Formula, Space group, Case, Functional, Remark, Result, lab value
WPd5Cu4, "P4/mmm, tetragonal", "(110) surface, 7.9 Å film", HSE06 hybrid DFT, -, density of states within about 0.2 eV of the Fermi level 0.359 states/eV per atom, -
SrInBi2, "P4/mmm, tetragonal", "neutral interstitial O atom (O_i), 32-atom cell, from the pure elements", MACE-MPA-0 (machine-learned potential), -, formation energy -2.43 eV, -
Si2C, I-4m2, "(100) surface, 4.9 Å film", HSE06 hybrid DFT, doubtful: it includes the strain energy of another functional's geometry, surface energy 1.91 J/m², -
Zr7In, Fm-3m, "neutral H interstitial, 32-atom cell", HSE06 hybrid DFT, -, density of states within about 0.4 eV of the Fermi level 1.006 states/eV per atom, -
Mg2FeRh4Ge, "P4/mmm, tetragonal", "neutral Rh-on-Mg antisite (Rh_Mg) (site 2 of 2), 32-atom cell, from the pure elements", DFT (PBEsol), -, formation energy 1.98 eV, -
ordered Sn0.6Ge0.4Se2, "P-1, triclinic", "neutral missing Se atom (V_Se) (site 4 of 5), 30-atom cell, from the pure elements", rVV10, -, formation energy 0.62 eV, -
Zr3AlC2 MAX phase, -, "Mo atom occupying an Al lattice site (Mo_Al), 1 in 6", r²SCAN+SOC, doubtful: it includes the strain energy of another functional's geometry, substitution energy 2.20 eV, -
Ti2CrCN2, "I4mm, tetragonal", "vanadium atom occupying a Cr lattice site, 20% V", r2SCAN meta-GGA, not the ground state; doubtful, density of states within about 0.4 eV of the Fermi level 0.287 states/eV per atom; spin polarisation near the Fermi level -12.20 %; net spin moment of the cell 7.155 μB; largest spin moment on one atom 2.328 μB, -
CaCu2Si, "R-3m, rhombohedral", "(10-10) surface, 3.5 Å film", r2SCAN meta-GGA, -, calculated band gap 0.00 eV, -
thortveitite-type Sc2Ge2O7, -, "(110) surface, 15.4 Å film", r2SCAN meta-GGA, -, calculated smallest direct gap 4.782 eV, -
La2Sn2O7, Fd-3m, -, DD-r²SCANH, -, calculated widest gap near the Fermi level 5.502 eV; calculated gap between filled and empty levels 5.502 eV, "optical gap = 3.93 eV (cubic, hydrothermal powder, 13 nm crystallites, from absorption edge, UV-vis diffuse reflectance)"
Hf2Zn3In, Fmmm, "neutral Zn vacancy (next to 6 Hf, 1 In and 4 Zn), 36-atom cell", r2SCAN meta-GGA, -, mean outward shift of the defect site's first shell of neighbours 0.013 Å; largest shift of a host atom 0.206 Å, -
MgLa3Ag4, "P4/mmm, tetragonal", -, r2SCAN meta-GGA, -, lattice constant a 3.658 Å; lattice constant c 15.16 Å, -
MgYCu4, "F-43m, cubic", "neutral missing Y atom (V_Y), 24-atom cell", DFT (PBEsol), -, density of states within about 0.4 eV of the Fermi level 0.504 states/eV per atom, -
Cs2K2Mg4SbAs3, "I4mm, tetragonal", -, DFT (PBEsol), -, bulk modulus 22 GPa, -
La2MnIr3Si4, C222, "Al substituting for Si (site 3 of 3), 1 in 12", DFT (PBEsol), -, lattice constant a 5.892 Å; lattice constant b 5.892 Å; lattice constant c 10.00 Å; mean distance from the doped site to its 5 nearest neighbours 2.529 Å; change in volume per atom 0.905 %, -
BaMgAl2Si, "Imm2, orthorhombic", -, r2SCAN meta-GGA, -, density of states within about 0.2 eV of the Fermi level 0.252 states/eV per atom, -
MgCd3Zn2O6, Pm, "Sb substituting for Mg, 1 in 4", HSE06 hybrid DFT, -, calculated widest gap near the Fermi level 1.190 eV; calculated gap between filled and empty levels 0.000 eV, -
Cs2LiYI6, Fm-3m, "neutral Li vacancy, 40-atom cell", PBE0, -, calculated widest gap near the Fermi level 4.004 eV; largest spin moment on one atom 0.071 μB, -
LuSc5IrO12, "P1, triclinic", -, DFT (PBEsol), doubtful: the gap is so narrow that the bands may be inverted, hole mass (harmonic mean over directions) 2.451 m_e, -
Hf6MnAs2, "P-62m, hexagonal", -, MACE-MPA-0 (machine-learned potential), -, shear modulus (Hill average) 59.70 GPa; Young's modulus (Hill average) 157.1 GPa; elastic constant C11 203.7 GPa; elastic constant C12 108.0 GPa; elastic constant C13 116.0 GPa; elastic constant C33 191.8 GPa, -
Sc2Mn3Al, R-3m, -, DFT (PBEsol), -, density of states within about 0.4 eV of the Fermi level 0.981 states/eV per atom, -
Ti9NbZn2, "P4/mmm, tetragonal", "Hf atom occupying a Ti lattice site (Hf_Ti) (site 2 of 4), 1 in 18", r²SCAN+SOC, -, density of states within about 0.4 eV of the Fermi level 1.214 states/eV per atom, -
Y2Pt5Cu5, "Pmmm, orthorhombic", -, optB88-vdW, -, density of states within about 0.4 eV of the Fermi level 0.386 states/eV per atom, -
Sc2Mn2CSi2, "I4/mmm, tetragonal", -, r2SCAN meta-GGA, -, spin polarisation near the Fermi level 4.25 %; largest spin moment on one atom 1.007 μB, -
TaSn2S4Se2, "Cm, monoclinic", "two-dimensional crystal, 2 layers", DFT-LDA, doubtful, work function 5.65 eV, -
AgInS2, "C2/m, monoclinic", -, SevenNet-l3i5 (machine-learned potential), -, volume 25.0 Å³ per atom, AgInS2 (R-3m): volume = 19.76 Å³/atom (diffraction)
Ti2Pt2InSb, "I-42d, tetragonal", -, BLYP, doubtful: it includes the strain energy of another functional's geometry, formation energy -0.73 eV per atom, -
NbRuGe, "P-6m2, hexagonal", "(11-20) surface, 10.6 Å film", MGGAC, -, density of states within about 0.2 eV of the Fermi level 0.715 states/eV per atom, -
La3Pt4Ge2, "C2/m, monoclinic", -, MACE-MPA-0 (machine-learned potential), -, bulk modulus 80 GPa, -
Pt2Pd3, I4/mmm, "Au substituting for Pd (next to 8 Pd and 4 Pt), 1 in 15", HSE06 hybrid DFT, -, substitution energy -0.06 eV, -
Sr5As3, "P63/mcm, hexagonal", "Ca atom occupying a Sr lattice site (Ca_Sr) (3-fold site), 1 in 20", HSE06 hybrid DFT, -, density of states within about 0.4 eV of the Fermi level 0.201 states/eV per atom, -